Calculated properties

At the revPBE0 level, monoclinic Al4 S3 Se3 in Cm (under uniaxial strain of +1% in the [001] direction) shows a calculated Eg^dir of 3.272 eV.
According to r2SCAN, Al6P5As in P-4m2 has a calculated Eg^dir of 1.833 eV.
At the r²SCAN-L level, monoclinic Al1 Na1 Se2 in C2/c (+0.8% isotropic strain within the (001) plane) shows a calculated Eg^dir of 3.102 eV.
At the PBEsol level, trigonal Ge3N4 (germanium nitride) in P31c (uniaxially strained by +2.4% along [11-20], zero transverse strain) shows a calculated Eg^dir of 1.907 eV.
At the HSE06 level, tetragonal Ca4 S3 Se1 in P4/mmm shows a calculated Eg^dir of 3.240 eV.
According to HSE06, rhombohedral Ca1 O6 Sb2 Sn1 in R3 has a calculated Eg^dir of 4.386 eV.
At the B1WC level, orthorhombic Br2 Li5 N1 in Immm shows a calculated Eg^dir of 3.482 eV.
At the MVS level, In2Ga2AsSbP2 in Pm shows a calculated Eg^dir of 1.177 eV.
According to HSE06, LiHfIrPb in F-43m has a calculated Eg^dir of 1.725 eV.
At the r2SCAN level, monoclinic Ba1 O18 Pb2 V6 in C2 (+4.5% shear, axes [001] and [010]) shows a calculated Eg^dir of 2.920 eV.
According to HSE06, tetragonal As2 B3 Sb1 in I-4m2 (+6.75% shear, axes [001] and [110]) has a calculated Eg^dir of 1.364 eV.
At the r²SCAN+D3(BJ)-ATM+SOC level, triclinic As1 Hg2 I2 in P-1 (pressure: 4 GPa) shows a calculated Eg^dir of 1.587 eV.
According to HSE12+SOC, tetragonal Pb1 Sn1 Te4 Zn2 in I-4 has a calculated Eg^dir of 1.559 eV and a directionally averaged hole effective mass (harmonic mean) of 0.536 m_0.
According to LDA, trigonal Pt1 S3 Se1 Ti1 in P3m1 (-0.8% isotropic strain within the (0001) plane) (remark: doubtful: the gap is so narrow that the bands may be crossed or inverted) has a calculated Eg^dir of 0.276 eV.
According to HSE06, Ag4Au2TaNbS8 in P-4m2 (-1% biaxial strain in the (001) plane) has a calculated Eg^dir of 2.443 eV, a strain energy of 0.972 meV atom⁻¹ and a mean in-plane stress σ∥ (positive = tensile) of -0.554 GPa.
According to HSE06, tetragonal Cs1 H2 K4 Rb1 Te2 in I4/mmm (under uniaxial strain of -1.5% in the [110] direction) has a calculated Eg^dir of 3.180 eV.
At the evGW0@PBEsol level, GaAl3Sb4 in P-43m shows a calculated Eg^dir of 1.328 eV.
At the HISS level, orthorhombic Ga2 O5 Si1 in Cmcm shows a calculated Eg^dir of 6.889 eV.
At the PBEsol level, monoclinic Al1 Cd1 N3 Si1 in P2_1 (-3% isotropic strain within the (100) plane) shows a calculated Eg^dir of 2.951 eV.
According to HSE06, cubic Hg1 Mg3 Se4 in P-43m has a calculated Eg^dir of 2.304 eV.
According to DD-RSH-CAM, rhombohedral LiNO3 (lithium nitrate) in R-3c has a calculated Eg^dir of 9.294 eV.
At the r2SCAN level, AlSb (aluminum antimonide) shows a calculated Eg^dir of 2.003 eV. In experiments on AlSb (F-43m), the smallest direct gap is 2.22 eV.
At the HISS level, orthorhombic Cd2 Hg1 Mg1 Te4 in Pmm2 shows a calculated Eg^dir of 1.773 eV, a directionally averaged hole effective mass (harmonic mean) of 0.273 m_0, a Hill-averaged shear modulus GH of 15.72 GPa, a Young's modulus (Voigt–Reuss–Hill average) of 41.96 GPa, a Poisson's ratio from the Hill-averaged bulk and shear moduli of 0.334 and a longitudinal sound speed in the polycrystalline material of 3.303 km/s.
According to HSE06, tetragonal Ac1 In1 O4 Sr1 in I4mm has a calculated Eg^dir of 4.917 eV.
According to HISS, ilmenite zinc metastannate has a calculated Eg^dir of 4.743 eV. Experimentally, it has an optical gap of 3.7 eV (at an unstated temperature, by optical absorption).
At the v2-sregTM level, tetragonal Cs1 F5 Pb2 in I4/mmm (under uniaxial strain of +1.6% in the [100] direction) shows a calculated Eg^dir of 3.730 eV.
According to HSE06, cubic Au1 Ga1 Ti1 in F-43m (using the HfAuGa cell parameters) has a calculated Eg^dir of 1.229 eV.
At the LDA level, rhombohedral Al1 As3 Ga4 P2 in R3m (-1.5% isotropic strain within the (0001) plane) shows a calculated Eg^dir of 0.908 eV.
According to MN15-L, CsNa2BiBr6 in R3 (+2.4% biaxial strain in the (0001) plane) has a calculated Eg^dir of 4.026 eV.
According to evGW0@r²SCAN, CaZnP in C2/m (+3% uniaxial strain along [010]) has a calculated Eg^dir of 1.425 eV.
According to HSEsol, Ba2BiTaO6 in C2/m (-1% uniaxial strain along [001]) has a calculated Eg^dir of 3.533 eV. As measured, Ba2BiTaO6 (R-3) has a band gap of 3.2 eV (film, 40 nm, optical absorption).
At the HSE06+D3(BJ) level, InGaS2 in R3m (-2% biaxial strain in the (0001) plane) shows a calculated Eg^dir of 2.459 eV.